DFT results

GAM run on NaAg₃ZrSeS₃ [R3m] finished: mean atomic volume = 28.2 Å³/atom
DFT-PBEsol run on intermetallic Hf₃Mo₂Pd [Cmmm] finished: mean atomic volume = 17.6 Å³/atom
rVV10 run on WReS4 [Pmmn] finished: mean atomic volume = 18.4 Å³/atom
DFT (LDA) run on intermetallic Sr₂In₃Bi₂ [C2/m] finished: mean atomic volume = 30.2 Å³/atom
DFT-PBEsol run on bismuth aluminum gallium oxide Bi₄AlGa₃O₁₂ [P2] finished: mean atomic volume = 13.7 Å³/atom
DFT (LDA) run on ordered Ge₂.₅Si₁.₅C [Imm2] finished: mean atomic volume = 16.3 Å³/atom
DFT-PBEsol run on intermetallic Ru₅NiIr₅Co [Imm2] finished: mean atomic volume = 13.2 Å³/atom
SevenNet-0 (machine-learned potential) run on KTi3O6 [P21/m] finished: mean atomic volume = 12.4 Å³/atom
DFT-HSE06 run on Cs2ZnSnTe4 [I-42m] finished: mean atomic volume = 39.6 Å³/atom
TM run on rubidium potassium silver carbide RbK₂Ag₃C₆ [C2/m] finished: mean atomic volume = 24.1 Å³/atom
DFT-PBEsol run on intermetallic TaW [P1̄] finished: mean atomic volume = 16.5 Å³/atom
DFT-HSE06 run on LiCaBi [Pnma] finished: mean atomic volume = 26.0 Å³/atom
DFT-PBEsol run on yttrium gold oxide YAuO [P4/nmm] finished: mean atomic volume = 17.3 Å³/atom
SevenNet-0 (machine-learned potential) run on barium strontium calcium oxide BaSr₂CaO₄ [P4/mmm] finished: mean atomic volume = 18.2 Å³/atom
DFT-PBEsol run on intermetallic TaTi₃Nb₁₀Pd₂ [Pmmm] finished: mean atomic volume = 16.8 Å³/atom
vdW-DF2 run on La2Lu4IrTe2 [Amm2] finished: mean atomic volume = 30.8 Å³/atom
BEEF-vdW run on AgIn₂PTe₂ [I4̄m2] finished: mean atomic volume = 32.7 Å³/atom
DFT-r2SCAN run on intermetallic BaYIn₂ [P4/mmm] finished: mean atomic volume = 32.0 Å³/atom
DFT-PBEsol run on manganese cobalt silicide Mn₂Co₃Si [Cmmm] finished: mean atomic volume = 10.9 Å³/atom
DFT-HSE06 run on vanadium aluminum oxide VAlO₃ [P2₁/m] (remark: not the ground state) finished: mean atomic volume = 10.8 Å³/atom
DFT-r2SCAN run on ordered ZnSe₀.₂₅S₀.₇₅ [Cm] finished: mean atomic volume = 20.2 Å³/atom
DFT-PBEsol run on Sc4Rh2NiGa [R-3m] finished: mean atomic volume = 16.5 Å³/atom
DFT-r2SCAN run on intermetallic BaCuGa₃ [I4mm] finished: mean atomic volume = 21.3 Å³/atom
SevenNet-0 (machine-learned potential) run on orthorhombic zinc germanium nitride finished: mean atomic volume = 11.7 Å³/atom; vs expt.: volume = 11.40 Å³/atom (diffraction)